Crystal  Space group  Case  Method  Remark  Result  experiment
wurtzite copper hydride  -  -  vdW-DF2  -  effective isotropic shear modulus μ 23.9 GPa; isotropic Young's modulus 65.0 GPa; ν (polycrystalline) 0.362; elastic stiffness c11 111 GPa; elastic stiffness c12 64.1 GPa; elastic stiffness c13 61.5 GPa  -
BeSO4  I-4  -  GGA-PBEsol  -  V/N 11.9 Å³/atom  volume 11.59 Å³/atom (diffraction)
phenacite-type lithium molybdate  -  -  B3LYP  -  Debye temp. 365 K  -
hexagonal phosphorus pentoxide  R3c  -  rev-vdW-DF2  -  a-axis length 10.113 angstrom; unit-cell edge length c 13.562 angstrom  a = 10.31, c = 13.3 Å (metastable rhombohedral, hexagonal axes)
α-lithium zinc phosphate  -  -  HSE06+D3  -  high-frequency dielectric constant 2.51  -
orthorhombic germanium disulfide  -  -  r2SCAN+rVV10  -  a-axis length 11.761 angstrom; cell parameter along the b axis 22.524 angstrom; unit-cell edge length c 6.886 angstrom  a = 11.66, b = 22.34, c = 6.86 Å (diffraction, on the paper's own axes)
C15 Co₂Nb  Fd3̄m  -  r2SCAN+rVV10  -  magnetic moment per atom 1.10 μ_B/atom  -
α-cobalt(II) iodide  -  -  r2SCAN+rVV10  -  atomization energy per atom 2.88 eV/atom  cohesive energy 2.52 eV per atom (heats of formation)
half-Heusler TiCoSb  F-43m  -  BEEF-vdW  -  K_0 137 GPa  -
NaCl-type ytterbium monosulfide  -  -  rVV10  without LO-TO splitting  highest optical phonon frequency at Γ 217 1/cm  zone-centre TO phonon 195 cm⁻¹ (300 K)
CrB-type PdZr  -  -  r2SCAN0  -  heat of formation -0.79 eV/atom  PdZr (Cm): formation enthalpy -122.6 kJ/mol, or -0.6353 eV/atom (high-temperature mixing calorimetry at 1400 K)
antifluorite lithium selenide  -  -  AM05  -  V/N 17.8 Å³/atom  volume 18.05 Å³/atom (diffraction)
TaTlS₃  Pnma  at the r²SCAN equilibrium geometry  CAM-B3LYP  -  theoretical smallest valence-to-conduction band separation at the same k-point 3.67 eV  optical gap 0.78 eV (at an unstated temperature)
half-Heusler NiHoSb  -  at the r²SCAN equilibrium geometry  PBEsol with ACBN0's U's  with no U on a p shell; 4f levels left out  theoretical bandgap 0.00 eV  band gap 0.15 eV (thermal activation gap)
Cu₃Ba₂O₄Cl₂  I4/mmm  -  BEEF-vdW  -  theoretical bandgap 0.00 eV  -
Cs2AgBiBr6  Fm-3m  -  MS2  without LO-TO splitting  highest optical phonon frequency at Γ 171 1/cm  highest zone-centre phonon 177 cm⁻¹ (by Raman spectroscopy, on a single crystal)
double perovskite lanthanum magnesium titanate  -  -  HSE06 hybrid DFT  -  theoretical bandgap 5.00 eV  -
cobalt titanate (CoTiO₃)  R3̄  -  BLYP  -  a-axis length 5.119 angstrom; unit-cell edge length c 14.180 angstrom  a = 5.066, c = 13.918 Å (ilmenite type, 298 K, X-ray diffraction)
wurtzite CdS  P63mc  on the r2SCAN+rVV10 structure  G0W0 from r2SCAN  -  theoretical smallest valence-to-conduction band separation at the same k-point 2.56 eV  band gap 2.42 eV
AgPd(IO3)3  P-1  -  RPBE  it relaxed far from the starting structure  heat of formation -0.14 eV/atom  -
InBiBa₂Se₅  Cmc2₁  -  r2SCANh  -  theoretical bandgap 1.95 eV  band gap 1.4 eV
alpha-manganese(II,III) oxide  -  -  r2SCAN meta-GGA  -  theoretical smallest valence-to-conduction band separation at the same k-point 1.09 eV  -
cadmium telluromolybdate (CdMoTeO₆)  P4̄2₁m  -  vdW-DF-cx  -  V/N 13.9 Å³/atom  volume 14.07 Å³/atom (293 K, diffraction)
NbCo3  P63mc  -  RPBE  -  V/N 12.7 Å³/atom  -
cesium antimony iodide (Cs₃Sb₂I₉)  P3̄m1  r2SCAN+rVV10 optimized structure  HSE06 with spin-orbit coupling  -  theoretical bandgap 1.69 eV  band gap 2.05 eV (layered perovskite)
bismuth germanate (Bi₄Ge₃O₁₂)  I4̄3d  -  HSE06+D3  -  a-axis length 10.443 angstrom  a = 10.497 Å (diffraction)
CdCl2-type nickel iodide  R3̄m  -  r2SCANh  in its own antiferromagnetic order  magnetic moment per atom 0.00 μ_B/atom  -
rock salt lead telluride  Fm3̄m  -  PBE0  negative for an imaginary frequency, though too near zero to be told from a real one; without LO-TO splitting  highest optical phonon frequency at Γ -14 1/cm  highest zone-centre phonon 31.7 cm⁻¹ (a transverse optical mode, at 300 K)
B20 manganese monosilicide  P2₁3  -  revTPSS  -  magnetic moment per atom 0.50 μ_B/atom  saturation moment per atom 0.2 μB (cubic B20, single crystal, SQUID magnetometry)
MnV2O4  Fd-3m  -  r2SCAN+D4  -  magnetic moment per atom 0.43 μ_B/atom  saturation moment per atom 0.293 μB (spinel)
lead sesquioxide (Pb₂O₃)  P2₁/c  at the r²SCAN equilibrium geometry  G0W0 from PBE  -  theoretical bandgap 2.00 eV  -
orthorhombic lanthanum scandate  -  -  revPBE+D3  -  V/N 13.3 Å³/atom  volume 13.31 Å³/atom (diffraction)